PBE predicts that the (110) surface of ScTaGe4 [F222] (6.7 Å film) has a mean distance to the nearest neighbour of 2.592 Å, a distance between the film's outermost nuclei of 6.299 Å and a shortest distance between two atoms of 2.535 Å.
r2SCAN predicts that Hg substituting for Ga in GaAlP2 [P-4m2] (1 in 8) (remark: doubtful) has a substitution energy of 2.30 eV.
PBEsol predicts that the point defect H_i^0 in rutile-type vanadium(II) fluoride (biaxial ε∥ = +0.5% on (001), 24 atoms/cell) (remark: doubtful) has a largest spin moment on one atom of 2.672 μB.
WC gives the (11-20) surface of Sc3InN4 [R-3m] (8.0 Å film) an ionization potential of 3.43 eV.
MACE-MPA-0 (machine-learned potential) predicts that the point defect Ga_i^0 in monoclinic Ga5AlP6 [Pm] (24 atoms per supercell, pure elements as reference) has a defect formation energy of 3.00 eV.
PBEsol predicts that a sheet of nickel dioxide (biaxial strain ε∥ = -1.5%) has an electron affinity of 6.84 eV.
PBE predicts that the (11-20) surface of MgZn2S2Se [P3m1] (4.0 Å film) has an electron affinity of 3.38 eV.
PBE+D2 predicts that trigonal Si2SbAs3O14 [P3] (remark: doubtful: it includes the strain energy of another functional's geometry) has an energy of formation of -1.46 eV per atom.
LDA predicts that rhombohedral potassium yttrium tetrafluoride [R-3m] has a bulk modulus of 66 GPa.
SevenNet-0 (machine-learned potential) predicts that the point defect Zn_Al in zinc-blende aluminum phosphide [F-43m] (site fraction 1/27) has a substitution energy of 0.78 eV.
In the lab, ScN (cubic, Fm-3m) shows a density of 4.21 g/cm³ (theoretical (fully dense) density). PBE gives h-scandium nitride [P6_3/mmc] a density of 3.604 g/cm³, a mean distance to the nearest neighbour of 2.154 Å and a mean distance from Sc to its 4 nearest neighbours of 2.179 Å.
LDA gives orthorhombic Pb3CdSn2Te3Se3 [Amm2] (remark: doubtful: it includes the strain energy of another functional's geometry) an energy of formation of -0.35 eV per atom.
Experimentally, the (110) surface of ZnS (F-43m) has an electron affinity of 3.8 eV ((110) face, photoemission ionisation energy minus band gap). revPBE+D3 predicts that zinc-blende ZnS(110) (film thickness 5.8 Å) has an electron affinity of 3.45 eV.
PBE predicts that Se substituting for S in CaS [F-43m] (1 in 16) has a substitution energy of 0.26 eV.
r2SCAN+D3(BJ) gives monoclinic Th2SeS5 [Pm] a volume of 26.4 Å³ per atom.
PBE gives the (11-20) surface of SnGe3 [P3m1] (4.2 Å film, hydrogen-capped) an ionization potential of 5.37 eV.